PBEsol run on orthorhombic WNbSiGe (space group No. 25) finished: volume = 15.6 A^3/atom
PBE run on orthorhombic NiGe (space group Pnma) finished: volume = 13.7 A^3/atom; vs lab value: volume 13.40 Å³/atom (diffraction)
vdW-DF-cx run on fcc copper finished: volume = 11.5 A^3/atom; vs lab value: volume 11.58 Å³/atom (diffraction)
RPBE run on orthorhombic MgScYO4 (space group No. 39), at p = 6 GPa finished: volume = 12.0 A^3/atom
optB88-vdW run on monoclinic Ru3NiGeSi3 (space group No. 6) finished: volume = 13.9 A^3/atom
MACE-MPA-0 (machine-learned potential) run on tetragonal Al4PAsSb2 (space group No. 82) finished: volume = 25.4 A^3/atom
MACE-MPA-0 (machine-learned potential) run on orthorhombic Sn2GeSiO8 (space group No. 65), +3% equibiaxial strain in (001) finished: volume = 11.1 A^3/atom
CHGNet 0.3.0 (machine-learned potential) run on tetragonal Sr2HfTiO6 (space group No. 123), -1% equibiaxial strain in (100) finished: volume = 13.1 A^3/atom
PBE run on trigonal Cu2InScO4 (space group No. 164) finished: volume = 13.6 A^3/atom
PET-MAD-S 1.6 (machine-learned potential) run on cubic Pb4TeSe3 (space group No. 221), -3.6% axial strain in the [111] direction finished: volume = 30.8 A^3/atom
PBE run on HfO2 (space group P42/nmc) finished: volume = 11.3 A^3/atom; vs lab value: HfO2 (P21/c): volume 11.53 Å³/atom (diffraction)
r2SCAN+rVV10 run on Pb2InTaO6 (space group P4/mmm) finished: volume = 13.7 A^3/atom
TPSS run on cubic KP2 (space group No. 227) finished: volume = 20.6 A^3/atom
rigid-ion Morse (force field) run on diopside (calcium magnesium disilicate) (space group No. 15), -0.75% axial strain in the [010] direction finished: volume = 11.2 A^3/atom; vs lab value: unstrained CaMgSi2O6 (C2/c): volume 10.93 Å³/atom (10 K, diffraction)
PBEsol run on rhombohedral Cd2Zn3S5 (space group No. 160), +2.4% equibiaxial strain in (0001) finished: volume = 22.0 A^3/atom
PBE run on rhombohedral Os2CdZn4Ga (space group No. 166), at p = 16 GPa finished: volume = 13.7 A^3/atom
PET-OMAD-S (machine-learned potential) run on rhombohedral GeSi6C7 (space group No. 160) finished: volume = 10.6 A^3/atom
r2SCAN run on monoclinic Hf3CN2 (space group No. 12) finished: volume = 11.8 A^3/atom
PBEsol run on tetragonal SrCaPb2Se6 (space group No. 121) finished: volume = 30.2 A^3/atom
PBE+U run on tetragonal Na2V3O8 (space group No. 100) finished: volume = 15.9 A^3/atom
PBEsol run on orthorhombic Pb2FeNbO6 (space group No. 25), ferromagnetic finished: volume = 12.7 A^3/atom
rigid-ion Morse (force field) run on gamma-nickel(II) orthosilicate, +2.4% equibiaxial strain in (111) finished: volume = 9.8 A^3/atom; vs lab value: unstrained Ni2SiO4 (Fd-3m): volume 9.30 Å³/atom (293 K, diffraction)
MACE-MPA-0 (machine-learned potential) run on tetragonal YBaCuMnO5 (space group No. 99) finished: volume = 13.2 A^3/atom
PBEsol run on YCrO3 (space group Pnma), +1.5% biaxial strain in the (001) plane (remark: not the ground state) finished: volume = 10.9 A^3/atom
PET-OMAD-S (machine-learned potential) run on tetragonal In5P4As (space group No. 119) finished: volume = 26.0 A^3/atom
GFN1-xTB (tight binding) run on monoclinic GaAl7P8 (space group No. 6) finished: volume = 21.6 A^3/atom
PBE+D3(BJ) run on hexagonal MoVS4 (space group No. 187) finished: volume = 16.9 A^3/atom
PBEsol run on rock-salt strontium monoselenide (space group No. 225) finished: volume = 29.9 A^3/atom; vs lab value: volume 30.23 Å³/atom (diffraction)
CHGNet 0.3.0 (machine-learned potential) run on tetragonal BaCuHfO4 (space group No. 107), at p = 8 GPa finished: volume = 13.1 A^3/atom
PBE run on rock-salt gallium(III) nitride (space group No. 225), -4.5% equibiaxial strain in (001) finished: volume = 9.4 A^3/atom; vs lab value: unstrained GaN (P63mc): volume 11.52 Å³/atom (diffraction)
PBEsol run on tetragonal Ta3WMo4N4 (space group No. 99) finished: volume = 12.1 A^3/atom
PET-OMat-S (machine-learned potential) run on orthorhombic Sn3Ge3Si4 (space group No. 44) finished: volume = 25.7 A^3/atom